1. wolframite indium orthotantalate: RPBE lattice constant a 4.922 Å, lattice constant b 5.933 Å, unit-cell parameter c 5.256 Å, interaxial angle β 91.48 deg; vs measured: a = 4.832 Å (powder XRD, on the paper's own axes)
2. protonated trititanate in C2/m: revPBE+D3 lattice constant a 15.797 Å, lattice constant b 3.733 Å, unit-cell parameter c 9.497 Å, interaxial angle β 98.22 deg
3. CaCl2-type calcium dibromide: BLYP lattice constant a 6.954 Å, lattice constant b 7.002 Å, unit-cell parameter c 4.447 Å; vs measured: a = 6.584, b = 6.871, c = 4.342 Å (diffraction, on the paper's own axes)
4. Ce3Ga3Ge2O10S3 in P-62c: AM05 lattice constant a 10.099 Å, unit-cell parameter c 7.343 Å
5. tetragonal barium molybdate(VI): HSE06+D3 lattice constant a 5.566 Å, unit-cell parameter c 12.615 Å; vs measured: a = 5.62, c = 12.82 Å (scheelite, X-ray diffraction)
6. thorium oxide selenide in P4/nmm: B3LYP lattice constant a 4.066 Å, unit-cell parameter c 7.185 Å; vs measured: a = 4.038, c = 7.03 Å (PbFCl type)
7. omeiite (OsAs2) in Pnnm: DFT-PBE lattice constant a 5.473 Å, lattice constant b 6.254 Å, unit-cell parameter c 3.054 Å; vs measured: a = 5.412, b = 6.19, c = 3.013 Å (on the paper's own axes)
8. Sm4GaSbS9 in Aea2: B3LYP lattice constant a 13.854 Å, lattice constant b 14.410 Å, unit-cell parameter c 14.646 Å; vs measured: a = 13.64, b = 13.983, c = 14.166 Å (293 K, diffraction, on the paper's own axes)